SevenNet-0 (machine-learned potential) run on cubic PtGe [F-43m, #216] finished: volume per atom = 22 Å^3/atom [experiment: PtGe (Pnma): volume = 16.08 Å³/atom (diffraction)]
rev-vdW-DF2 run on c-Si finished: volume per atom = 20 Å^3/atom [experiment: volume = 20.02 Å³/atom (298 K, diffraction)]
PET-MAD-S 1.6+D3(BJ) (machine-learned potential) run on rhombohedral KNO3 [R32, #155] finished: volume per atom = 17 Å^3/atom [experiment: KNO3 (R3m): volume = 15.92 Å³/atom (diffraction)]
LDA run on tetragonal ordered AlAs0.5Sb0.5 [P-4m2, #115], -2% uniaxial strain parallel to [100] finished: volume per atom = 25 Å^3/atom
PBEsol run on monoclinic Hf2NbTiSi4 [Pm, #6] finished: volume per atom = 16 Å^3/atom
PBEsol run on rhombohedral ordered Sn0.4Si0.6C [R3m, #160] finished: volume per atom = 12 Å^3/atom
Stillinger-Weber (force field) run on orthorhombic CdHg2Zn2S5 [Imm2, #44], ε_biax = +1.5% in the (010) plane finished: volume per atom = 23 Å^3/atom
PBEsol run on orthorhombic HfZrV2Si2Ge2 [Pmm2, #25] finished: volume per atom = 16 Å^3/atom
PET-OMat-S (machine-learned potential) run on orthorhombic Ru2CuNi [Pmmm, #47], ε_biax = +1.5% in the (001) plane finished: volume per atom = 13 Å^3/atom
SevenNet-0 (machine-learned potential) run on monoclinic NaSc2AgO4 [C2/m, #12] finished: volume per atom = 12 Å^3/atom
PBEsol run on tetragonal GeCuTe2 [P4/mmm, #123] finished: volume per atom = 22 Å^3/atom
PET-OMat-S (machine-learned potential) run on trigonal In3NPAs [P3m1, #156], -1.5% uniaxial strain parallel to [0001] finished: volume per atom = 24 Å^3/atom
PBE+D3 run on tetragonal Li3AgCl3Br [I4mm, #107], -1% uniaxial strain parallel to [110] finished: volume per atom = 19 Å^3/atom
PET-OMat-S (machine-learned potential) run on Ta2CoCuSn2 [P3m1] finished: volume per atom = 17 Å^3/atom
GFN1-xTB (tight binding) run on monoclinic Cu7Ga [P2/m, #10] (remark: doubtful: it relaxed to a cell whose proportions differ from the given one's by over 8%) finished: volume per atom = 15 Å^3/atom
MACE-MPA-0 (machine-learned potential) run on orthorhombic Tl6TaNbO8 [Amm2, #38] finished: volume per atom = 23 Å^3/atom
LDA run on CsCl-type AlRu, -2% uniaxial strain parallel to [111] finished: volume per atom = 13 Å^3/atom [experiment: unstrained AlRu (Pm-3m): volume = 13.39 Å³/atom (diffraction)]
PBEsol run on cubic Ba2YbRuO6 [Fm-3m, #225] finished: volume per atom = 14 Å^3/atom
LAK run on tetragonal ordered Hf0.2Zr0.8N [I4/m, #87] finished: volume per atom = 12 Å^3/atom
GFN1-xTB (tight binding) run on rhombohedral Ge2Si5 [R3m, #160] finished: volume per atom = 23 Å^3/atom
MACE-MPA-0 (machine-learned potential) run on cubic V2MoRu [Fm-3m, #225] finished: volume per atom = 14 Å^3/atom
PBE run on hexagonal GaSn2N [P6_3/mmc, #194] finished: volume per atom = 20 Å^3/atom
PBEsol run on Ni4GeSn [P-6m2], at 5 GPa finished: volume per atom = 12 Å^3/atom
r²SCAN run on monoclinic CoIr3Si4 [Pm, #6] finished: volume per atom = 13 Å^3/atom